* GdFeO3-type LaVO$_3$, (001) biaxial strain, ε = +1%: SevenNet-0 (machine-learned potential) atomic volume 12.8 Å^3/atom [expt.: unstrained LaVO3 (Pnma): volume 12.11 Å³/atom (diffraction)]
* MnZn$_3$SeTe$_3$ (Amm2), at a pressure of 4 GPa: GGA-PBE highest spin magnetic moment among all atomic sites 4.071 μ_B
* HfZrTi$_2$Si$_4$ (Pm), (001) biaxial strain, ε = +3.6%: RPBE atomic volume 17.3 Å^3/atom
* InAlPSb (P$\bar{4}$m2), [100] axis strained uniaxially by -3%: GGA-PBE calculated band gap 0.00 eV
* SiWO$_5$ (Pm), (001) biaxial strain, ε = +1%: HSE06@PBE calculated band gap 4.22 eV
* cubic GaN: GGA-PBE mass per unit volume 5.907 g/cm3, mean distance to the closest neighbouring atom 1.970 angstrom, unit cell dimension a 4.549 angstrom, mean N-site bond distance (CN = 4) 1.970 angstrom [expt.: density 6.08 g/cm³ (zincblende), a = 4.52 Å (β)]
* TiTaRuAl (Pmmm): RPBE (remark: doubtful: it relaxed to a cell whose proportions differ from the given one's by over 8%) E$_f$ -0.36 eV/atom
* AlNbAs2Br2, sheet, +1.6% biaxial strain in its plane: MACE-MPA-0+D3(BJ) (machine-learned potential) total energy per atom referenced to zero strain 1.711 meV/atom, mean normal membrane stress (tension positive) 0.423 N/m
* Sn$_3$ZnO$_4$ (Pmm2), (001) biaxial strain, ε$_∥$ = +3%, ε$_⊥$ = 0: PBE0@PBE calculated smallest direct gap 3.246 eV
* W$_2$MoS$_6$, freestanding sheet, uniaxially strained by +4.8% along a shortest lattice vector: HSE03 electron affinity 4.17 eV
* NaAgCl$_2$ (P4/mmm): vdW-DF E$_f$ -1.46 eV/atom
* In$_5$P$_3$As$_2$ (I$\bar{4}$m2): GGA-PBE E$_f$ -0.24 eV/atom
* WMoSi$_4$ (C2/m), (001) biaxial strain, ε = -1.5%: GGA-PBE DOS near E$_F$ (about ±0.2 eV) 0.086 states/eV per atom
* cubic BaZrO$_3$ (Pm$\bar{3}$m), (111) biaxial strain, ε = +1%: optB88-vdW atomic volume 15.4 Å^3/atom [expt.: unstrained BaZrO3 (Pm-3m): volume 14.73 Å³/atom (diffraction)]
* CaIn (Pm$\bar{3}$m), [111] axis strained uniaxially by -1%: PET-MAD-S 1.6 (machine-learned potential) total energy per atom referenced to zero strain 0.761 meV/atom, axial stress under uniaxial loading (tensile positive) -0.897 GPa
* Ba$_2$ZrTiO$_6$ (P4/mmm), [110] axis strained uniaxially by +0.75%: revPBE calculated band gap 1.83 eV [expt.: unstrained Ba2ZrTiO6 (alloy, Pm-3m): band gap 3.3 eV (diffuse reflectance)]
* ScInN$_2$ (C2/m), (001) biaxial strain, ε = +3%: MACE-MPA-0 (machine-learned potential) atomic volume 12.7 Å^3/atom
* Li2ZrWO6 (R3): PBE+rVV10L harmonic mean of the directional hole effective masses 2.224 m0
* ZrHf$_2$MoSi$_8$ (C222): GGA-PBE E$_f$ -0.49 eV/atom
* Pb$_2$SnTiO$_6$ (P4/mmm): GGA-PBEsol E$_f$ -1.92 eV/atom
* Ba2ZrSnO6 (Fm-3m): HSE calculated smallest direct gap 6.239 eV [expt.: BaZr0.5Sn0.5O3 (alloy, Pm-3m): band gap 4.2 eV (UV-vis diffuse reflectance at room temperature)]
* Ga5Al3Se8 (P3m1), +2% biaxial strain in the (0001) plane, other dimensions held: PBE+D3(BJ) m$_e$* 0.13 m0
* CsCl-type ScRu, (001) biaxial strain, ε = +0.75%: PW91 DOS near E$_F$ (about ±0.2 eV) 0.951 states/eV per atom, mean carrier speed at the Fermi energy 5.008 10⁵ m/s
* Na4MnN2S (P4/mmm): SevenNet-l3i5 (machine-learned potential) atomic volume 15.4 Å^3/atom